Computed values

LDA run on MgCu2-type Al2Ce finished: cell volume per atom = 20 Å³ per atom; vs lab value: volume = 21.74 Å³/atom (diffraction)
vdW-DF-cx run on TlPbI3 (Cmcm) finished: cell volume per atom = 40 Å³ per atom; vs lab value: volume = 40.81 Å³/atom (diffraction)
HSE06+D3 run on type-a CuF3K finished: cell volume per atom = 13 Å³ per atom; vs lab value: volume = 13.48 Å³/atom (diffraction)
PBE run on K4Si23 (Pm-3n) finished: cell volume per atom = 21 Å³ per atom; vs lab value: volume = 20.24 Å³/atom (diffraction)